First-principles data

- SnSiS2Te2, two-dimensional crystal: GGA-PBE unit cell dimension a 3.566 Å, unit-cell parameter b 6.772 Å, avg. NN distance rNN 2.515 Å, thickness excluding van der Waals radii 3.195 Å, average distance between Te and its 3 nearest neighbours 2.849 Å
- Nb2Se3Te [P3m1, trigonal], ε_biaxial = +1%, strain plane (0001): PBE+D3(BJ) (remark: doubtful) DOS near EF (about ±0.4 eV) 0.737 states/eV per atom
- CdRbBr3 [Pm-3m, cubic]: r²SCAN atomic volume 33 Å3/atom
- NbTaC2 [R-3m, rhombohedral]: vdW-DF DOS near EF (about ±0.4 eV) 0.347 states/eV per atom
- spinel Al2CdO4, Zn_Cd, 1 out of 8: GGA-PBE unit cell dimension a 8.440 Å, average distance from the dopant site to its 4 nearest neighbors 2.001 Å, relative change in mean atomic volume -1.230 %
- NaSi2N3 [Cmc2_1, orthorhombic]: GGA-PBEsol atomic volume 11 Å3/atom; vs measured: volume = 10.59 Å³/atom (293 K, diffraction)
- matlockite-type BaFI [P4/nmm, tetragonal]: GGA-PBE atomic volume 30 Å3/atom; vs measured: volume = 28.74 Å³/atom (diffraction)
- (100)-oriented NiPtGe surface [I-4m2, tetragonal], film 5.8 angstroms in thickness: GGA-PBEsol calculated energy band gap 0.0 eV